Calculated properties

TiNbAl6 [Cmmm] (-1.5% uniaxial strain along [100]) was studied in GGA-PBE, where its volume equals 16 Å^3/atom.

Mn2GaAlSn2 [P4mm] was studied in r2SCAN meta-GGA, where its ΔE_f equals -0.1 eV atom⁻¹.

zinc-blende Si0.5Sn0.5 was studied in GW (G0W0 from PBE), where its calculated energy gap equals 0.9 eV.

Ca2F6Sr [#139] (+2% isotropic strain within the (001) plane) was studied in GGA-PBE, where its direction-averaged hole mass m_h (harmonic mean) equals 2.143 m_0, its strain-induced change in total energy equals 5.512 meV atom⁻¹ and its average in-plane stress (tensile positive) equals 2.903 GPa.

Hf2KLaO6 [#38] was studied in GGA-PBEsol, where its crystallographic density D_x equals 7.576 g/cm^3, its average nearest-neighbour interatomic distance equals 2.183 angstrom, its cell length a equals 8.260 angstrom, its b-axis lattice constant equals 5.771 angstrom, its c-axis length equals 5.803 angstrom and its mean Hf-site bond distance (CN = 6) equals 2.067 angstrom.

Within rev-vdW-DF2, AlB5N6 [#38] (under 4 GPa pressure) (remark: doubtful) is found to have an effective mass of electrons of 0.86 m_0.

wurtzite CSi (from an initial WZ structure) was studied in PBE+D3(BJ), where its volume equals 10 Å^3/atom. Measurements on it find a volume of 10.34 Å³/atom (diffraction).

In4N7Y3 [#12] was studied in r2SCAN meta-GGA, where its calculated lowest direct bandgap equals 1.730 eV.

O4TaV [#65] was studied in LDA+U (remark: not the ground state), where its largest local magnetic moment (spin contribution) equals 1.792 Bohr magnetons.

purple plague (Al2Au) [#225] (under 3 GPa pressure) was studied in GGA-PBEsol, where its density of states within about 0.2 eV of the Fermi energy equals 0.297 states/eV per atom, its average Fermi velocity equals 10.96 10⁵ m/s and its m.p. equals 1208 K. In experiments on Al2Au (Fm-3m) at ambient pressure, the melting point is 1333 K.

CdLiPdSn [#216] was studied in PET-MAD-S 1.6 (machine-learned potential), where its Voigt–Reuss–Hill shear modulus equals 28.75 GPa, its Hill-averaged Young's modulus equals 76.57 GPa, its elastic stiffness coefficient c11 equals 90.17 GPa, its elastic stiffness coefficient c12 equals 68.53 GPa, its elastic stiffness coefficient c44 equals 53.97 GPa and its VRH Poisson's ratio equals 0.332.

Within GGA-PBE, MgO3Si [#161] (+3% axial strain along [0001] at fixed cross-section) is found to have a strain-induced change in total energy of 8.045 meV atom⁻¹ and a uniaxial tensile stress (negative in compression) of 10.12 GPa.